DFT results

Task: estimate the DFT-PBEsol result for YGaTe<sub>2</sub> (#38).
Answer: computed energy gap 0.17 eV

Task: estimate the r2SCAN+SOC result for PtAl (#129).
Answer: computed energy gap 0.00 eV
In the lab, PtAl (P213) shows a band gap of 0 eV (a metal, no gap).

Task: estimate the PBE0 result for ordered Hg<sub>0.8</sub>Zn<sub>0.2</sub>S (#119) (at the lattice parameters of Cd<sub>4</sub>ZnS<sub>5</sub>).
Answer: computed energy gap 1.45 eV

Q: What does HISS give for ScZrRhCu (#216) ((001) in-plane biaxial strain of +0.75%)?
A: The computed energy gap is 0.00 eV.

Task: estimate the DFT-HSE06 result for ZrCo2As2 (I4/mmm).
Answer: computed energy gap 0.00 eV

Task: estimate the evGW@r2SCAN result for NaAgF<sub>6</sub> (#148) (+2% uniaxial deformation along [1-100]).
Answer: computed energy gap 6.77 eV

Q: What does DFT-HSE06 give for CdAlBiTe (R3m)?
A: The computed energy gap is 0.55 eV.

Q: What does HISS+SOC give for As4S5 (P21/m)?
A: The computed energy gap is 2.61 eV.

Q: What does AM05 give for SrAgAuGe<sub>2</sub> (#119)?
A: The computed energy gap is 0.00 eV.

Task: estimate the HSE06+D3(BJ) result for Hf3S2Se2Te2 (P3m1) (-2.25% biaxial strain in the (0001) plane).
Answer: computed energy gap 0.00 eV

Task: estimate the MS0 result for CaHgO<sub>2</sub> (#194).
Answer: computed energy gap 2.88 eV

Task: estimate the AM05 result for Ca<sub>2</sub>Ni<sub>3</sub>Au (#166).
Answer: computed energy gap 0.00 eV

Task: estimate the DFT-PBEsol result for TiGeO<sub>4</sub> (#119) ((001) in-plane biaxial strain of +1%).
Answer: computed energy gap 2.44 eV

Task: estimate the DFT-HSE06 result for Ba<sub>2</sub>OTe (#129).
Answer: computed energy gap 2.65 eV
As measured, Ba2OTe (P4/nmm) has an optical gap of 3.0 eV (approximate value).

Q: What does GW (G₀W₀@r2SCAN) give for Cu<sub>2</sub>ZnI<sub>4</sub> (#121) (+2% uniaxial deformation along [100])?
A: The computed energy gap is 2.87 eV.
Measurements on Cu2ZnI4 (I-42m) find a band gap of 3.1 eV (film, optical absorption).

Task: estimate the DFT-PBEsol result for Ni<sub>3</sub>CuSi<sub>2</sub> (#191).
Answer: computed energy gap 0.00 eV

Q: What does r2SCAN+D3(BJ)-ATM give for CdPt<sub>5</sub>P (#123)?
A: The computed energy gap is 0.00 eV.

Task: estimate the HSE12s result for AgAlTe<sub>2</sub> (#166) (at the lattice parameters of InAlTe<sub>2</sub>).
Answer: computed energy gap 0.00 eV
Experimentally, unstrained AgAlTe2 (I-42d) has a band gap of 2.35 eV.

Q: What does DFT-HSE06 give for NbVO<sub>5</sub> (#129) (pressurized to 9 GPa)?
A: The computed energy gap is 3.18 eV.

Q: What does DFT-r2SCAN give for NaIrSe<sub>2</sub> (#166)?
A: The computed energy gap is 1.05 eV.

Task: estimate the DFT-HSE06 result for delta1-MoN (shear strain of +0.75% between the [1-100] and [11-20] directions).
Answer: computed energy gap 0.00 eV
Measurements on unstrained MoN (phase not stated) find a band gap of 0 eV (a metal, no gap).

Q: What does B3LYP give for In<sub>3</sub>Ga<sub>3</sub>S<sub>3</sub>TeSe<sub>2</sub> (#157)?
A: The computed energy gap is 1.57 eV.

Task: estimate the DFT-HSE06 result for CsH<sub>2</sub>As (#5).
Answer: computed energy gap 2.29 eV

Task: estimate the SG4 result for Cd<sub>2</sub>SnSiP<sub>4</sub> (#121) (at the lattice parameters of Cd<sub>2</sub>SnSiAs<sub>4</sub>).
Answer: computed energy gap 0.00 eV

Q: What does DFT-HSE06 give for chalcopyrite CuInS<sub>2</sub> (#122) (pressurized to 3 GPa)?
A: The computed energy gap is 1.33 eV.
As measured, CuInS2 (chalcopyrite, I-42d) at ambient pressure has a band gap of 1.55 eV (single crystal, optical absorption).

Task: estimate the DFT-HSE06 result for Bi2O2S (P-3m1) (+1% biaxial strain in the (0001) plane).
Answer: computed energy gap 2.37 eV

Task: estimate the DFT-HSE06 result for RhP (#62) (at the lattice parameters of CoP).
Answer: computed energy gap 0.00 eV
As measured, unstrained RhP (phase not stated) has a band gap of 0 eV (a metal, no gap).

Q: What does DFT-HSE06 give for AgTaNb2W4 (C2/m)?
A: The computed energy gap is 0.00 eV.

Q: What does DFT-HSE06 give for AgCuAl<sub>6</sub> (#65)?
A: The computed energy gap is 0.00 eV.

Task: estimate the r2SCAN+D3(BJ) result for Al5P2As3 (Imm2).
Answer: computed energy gap 1.76 eV

Task: estimate the DFT-r2SCAN result for SrCaAlTaO<sub>6</sub> (#216).
Answer: computed energy gap 4.16 eV

Task: estimate the HISS result for Ge3SSeTe4 (P3m1) (on the lattice of Hf3SSeTe4).
Answer: computed energy gap 0.00 eV